[r2SCAN] Ca1 O1 S1 Zn1 (P63mc), [11-20] axis strained uniaxially by +0.75% (remark: without LO-TO splitting): ω_max(Γ) = 619 cm^-1
[PET-OMat-S+D3(BJ) (machine-learned potential)] Cl1 Li1 O2 (Cmcm) (remark: without LO-TO splitting): ω_max(Γ) = 794 cm^-1
[r2SCAN+D3(BJ)] B2BrI5 (Pm), at 4 GPa (remark: without LO-TO splitting): ω_max(Γ) = 761 cm^-1
[LDA] As1 Nb1 (I41md), under biaxial strain of +2% in the (110) plane, other dimensions fixed (remark: without LO-TO splitting): ω_max(Γ) = 268 cm^-1 [experiment: unstrained As1 Nb1 (non-centrosymmetric body-centred tetragonal (As1 Nb1 type), I41md): highest zone-centre phonon 268.2 cm⁻¹ (single crystal, 300 K, polarized micro-Raman)]
[PBEsol] F4 Lu1 S4 Sc3 (I4mm) (remark: without LO-TO splitting): ω_max(Γ) = 426 cm^-1
[PBEsol] Cd2 O6 P1 Y1 (R-3) (remark: without LO-TO splitting): ω_max(Γ) = 785 cm^-1
[HSE06] ordered Hg0.2Zn0.8Te (R3m) (remark: without LO-TO splitting): ω_max(Γ) = 195 cm^-1
[r2SCAN] Al1 Ga1 Mg1 S1 Se1 Te2 (P1), (010) in-plane biaxial strain of +1.5% (remark: without LO-TO splitting): ω_max(Γ) = 395 cm^-1
[PBEsol] Au3 Cd1 Y4 (P4/mmm) (remark: without LO-TO splitting): ω_max(Γ) = 172 cm^-1
[PET-MAD-S 1.6 (machine-learned potential)] Hg1 Sn1 (Pm-3m) (remark: without LO-TO splitting): ω_max(Γ) = 72 cm^-1
[PET-OMAD-S (machine-learned potential)] magnesite (MgCO3) (remark: without LO-TO splitting): ω_max(Γ) = 1434 cm^-1 [experiment: highest zone-centre phonon 1446 cm⁻¹ (single crystal, Raman)]
[r2SCAN] F3 Li3 Mo1 O3 (R3), (0001) in-plane biaxial strain of +1% (remark: without LO-TO splitting): ω_max(Γ) = 932 cm^-1